First-principles data

| crystal | space group | case | functional | remark | result |
|---|---|---|---|---|---|
| Zr3TiN4 | R-3m | interstitial Be | r²SCAN | - | Be–host binding energy for a single guest atom -2.99 eV; lattice volume expansion due to a single beryllium interstitial 8.7 Å^3; change in the cell's net magnetic moment due to a single beryllium interstitial 0.00 Bohr magnetons |
| tetragonal GeSi3 | P-4m2 | - | an optimally tuned hybrid with spin-orbit coupling | - | theoretical bandgap energy 0.91 eV |
| orthorhombic ZrTe5 | Cmcm | - | vdW-DF3-opt2 | - | magnetic moment per atom 0.00 Bohr magnetons per atom |
| rhombohedral Ti8ON4 | R-3m | - | r²SCAN | - | crystal density 5.07 g/cm3; E_compound − E_competing phases 37 meV atom⁻¹; energy of cohesion 6.29 eV per atom; density of states at the Fermi level 0.52 per eV per atom |
| Tb2CuGe4O12 | P-1 | - | r²SCAN | 4f levels left out | theoretical bandgap energy 2.04 eV |
| tetragonal CuMg2GaS4 | I-42m | - | a hybrid's calculation of manganese's light (HSE06 ΔSCF on r2SCAN+U's structure, scaled to measurement) | - | photon energy of Mn(II) emission 2.11 eV |
| tetragonal ThSbSe | P4/nmm | - | r²SCAN | - | V/N 26.9 Å³ per atom |
| Zr4MnCu | I422 | (112) surface | r²SCAN | - | surface formation energy 1.74 J m-2 |